DFT results

WSiC2 (space group P3m1); PET-OMat-S (machine-learned potential); ΔH_f 0.17 eV per atom
ordered RbAuI₁.₅Cl₁.₅ (space group Fmm2); HSE06@PBE; calculated lowest direct bandgap 0.925 eV
Ni₆BSi₂ (space group P6̄2m), -1.6% uniaxial strain along [0001]; DFT-PBEsol; average volume per atom 9.9 A^3/atom; vs experiment: unstrained Ni6BSi2 (P-62m): volume = 10.38 Å³/atom (diffraction)
Cs2PtI6 (space group Fm-3m), +1.6% biaxial strain in the (111) plane; DFT-PBEsol; E_strain 1.349 meV per atom; average in-plane stress (σ_xx + σ_yy)/2 (tensile > 0) 0.329 GPa